Simulation summary

MgZn2 (C2/c), +1.5% biaxial strain in the (001) plane by WC -> density of states within about 0.2 eV of the Fermi level 0.253 states/eV per atom
Hf2MgN (R-3m), initialized in the R-3m phase by DFT-PBEsol -> volume 16.8 Å³ per atom
Al5Cu2Ta (I4/mmm), at p = 6 GPa by optB86b-vdW -> volume 13.9 Å³ per atom
MgIn2Se2Te2 (C2), -2.4% biaxial strain in the (001) plane by SevenNet-0 (machine-learned potential) -> volume 32.2 Å³ per atom
Ge4SiC (P3m1) by DFT (r2SCAN) -> theoretical band gap 0.00 eV
AuAgPt3 (Cm), ordered variant in R3m by DFT (r2SCAN) -> lattice constant a 4.845 Å, lattice constant b 8.388 Å, lattice constant c 11.95 Å, density 18.44 g/cm³, mean distance to the nearest neighbour 2.796 Å
Ga2SiGeO6 (P31m), at p = 6 GPa by HSE06+BSE -> refractive index at 589 nm with excitons 1.933
C (C2/m), -1% axial strain in the [100] direction by hybrid DFT (HSE06) -> theoretical smallest direct gap 5.776 eV, hole mass (harmonic mean over directions) 0.484 m_e; vs experiment: unstrained C (diamond, Fd-3m): smallest direct gap 7.3 eV (Γ25'v to Γ15c), hole mass 0.75 m_e (300 K, density-of-states)
Fe4Co2PdNi (P4mm), +1% uniaxial strain along [110] by DFT-PBEsol -> magnetic moment 1.92 μB per atom
ScAu2LaO4 (C2/m) by hybrid DFT (HSE06) -> mean distance from the Sc site to its 6 nearest neighbours 2.171 Å
Ru4LaSb12 (Im-3) by DFT-PBEsol -> theoretical band gap 0.00 eV; vs experiment: band gap 0 eV (filled skutterudite, a metal, no gap)
YbMn2Ge2 (I4/mmm), +1.6% biaxial strain in the (001) plane by DFT (r2SCAN) (remark: not the ground state) -> strain normal to the (001) plane -1.011 %
RhPt5Ni4 (P4/mmm) by hybrid DFT (HSE06) -> theoretical band gap 0.00 eV
GeSi5C6 (P-4m2) by GFN1-xTB (tight binding) -> shear modulus (Hill average) 132.5 GPa, Young's modulus (Hill average) 325.1 GPa, elastic constant C11 399.1 GPa, elastic constant C12 58.22 GPa, elastic constant C13 137.3 GPa
L10 CoPt (P4/mmm), -2.25% biaxial strain in the (001) plane by PBEsol+SOC -> density of states within about 0.2 eV of the Fermi level 1.043 states/eV per atom, largest spin moment on one atom 1.748 μB, largest orbital moment on one atom, in size 0.088 μB; vs experiment: CoPt (P4/mmm): ordered moment 1.7 μB (for Co, on a powder)
PbGe4 (R-3m) by DFT-PBEsol -> density of states within about 0.2 eV of the Fermi level 0.330 states/eV per atom
AgNi (Pmma), non-spin-polarized by hybrid DFT (HSE06) (remark: doubtful: it includes the strain energy of another functional's geometry) -> energy relative to the ferromagnetic start 469.1 meV per Ni atom
Ti2PtPdGa2 (P-6m2) by DFT-PBEsol -> theoretical band gap 0.00 eV
Pt2YGe2 (P4/nmm), at p = 12 GPa by DFT-PBEsol -> volume 16.8 Å³ per atom
GaHgLa (P63/mmc) by PET-OMat-S (machine-learned potential) (remark: without LO-TO splitting) -> highest zone-center phonon 163 cm⁻¹
CdAg2GeTe3S (Cm), Cm-type order, 50% pairs of dissimilar atoms by PET-OMat-S (machine-learned potential) -> formation energy -0.21 eV per atom
Cu3InSe2 (C2/m) by hybrid DFT (HSE06) (remark: doubtful: it includes the strain energy of another functional's geometry) -> formation energy -0.25 eV per atom
Ti2FeN (P63/mmc) by TM (remark: doubtful) -> volume 11.6 Å³ per atom
ZrBa2O2Se2 (I4/mmm) by DFT-PBEsol -> elastic constant C13 23.40 GPa, elastic constant C33 103.6 GPa, elastic constant C44 24.96 GPa, Poisson's ratio (Hill average) 0.255, longitudinal speed of sound in a polycrystal 4.620 km/s, transverse speed of sound in a polycrystal 2.649 km/s